DFT results

formula; symmetry; case; experiment; functional; result
L12 YIn3 (111) surface; -; 5.3 Å film; -; LDA; electronic DOS in a window of about ±0.2 eV centered on the Fermi energy 0.786 states/eV per atom
tetragonal ordered AlP0.75As0.25; I-42m; neutral P_As defect, under -0.5% of biaxial strain in the (001) plane, 40-atom cell; -; HSE06@PBE; "calculated largest spacing between adjacent energy levels near the Fermi level 2.165 eV; calculated HOMO-LUMO energy gap ΔE_HL 2.165 eV"
tetragonal tungsten disilicide; -; -; volume 13.48 Å³/atom (diffraction); SevenNet-l3i5 (machine-learned potential); volume per atom 13.7 Å^3/atom
antifluorite sodium sulfide (111) surface; -; 7.5 Å film; -; MACE-MPA-0 (machine-learned potential); surface energy γ 0.31 J m⁻²
FePtNi2; Imma; -; -; PBEsol; volume per atom 12.0 Å^3/atom
trigonal PtSSe; P-3m1; two-dimensional crystal, 1 layer; -; PBE+D3(BJ); calculated smallest direct gap 1.655 eV
bcc iron (001) surface; Im-3m; 5.6 Å film; -; PBEsol; "electronic DOS in a window of about ±0.2 eV centered on the Fermi energy 1.490 states/eV per atom; spin polarization around the Fermi energy -55.29 %; maximum local spin moment 2.839 Bohr magnetons"
orthorhombic Pb3SSeTe (010) surface; Imm2; 12.6 Å film; -; PBE; electron affinity (EA) 3.46 eV